rocksalt NbC (space group Fm-3m), +1.6% biaxial strain in the (001) plane, other dimensions held; SevenNet-0 (machine-learned potential) (remark: without LO-TO splitting); top zone-centre optical mode: 389 1/cm [experiment: unstrained NbC (Fm-3m): zone-centre TO phonon = 17 THz (zone-centre optical mode, TO and LO not distinguished)]
ordered AlSe0.5S0.5 (space group P-6m2); PBE+D4; calculated minimum direct energy gap: 2.350 eV
AlB2N3 (space group Cmc21), at 8 GPa; r²SCAN; maximum first-shell Al–neighbour separation r_max: 1.844 Å; (V − V0)/V0: -2.570 %
Rb4Cu3FeF12 (space group Amm2); PBE+U; E_f: -2.48 eV/atom
AlVO4 (space group I-4m2); CHGNet 0.3.0 (machine-learned potential); atomic volume: 10.5 Å^3/atom
Al2NP (space group P3m1), +2% biaxial strain in the (0001) plane; r²SCAN; out-of-plane strain normal to (0001): -0.968 %
AlN (space group Fm-3m); PBEsol+D3; calculated minimum direct energy gap: 5.947 eV [experiment: AlN (F-43m): smallest direct gap = 5.93 eV (film, spectroscopic ellipsometry)]
Hf2Ti2VN5 (space group Imm2); LDA (remark: doubtful: it includes the strain energy of another functional's geometry); E_f: -2.00 eV/atom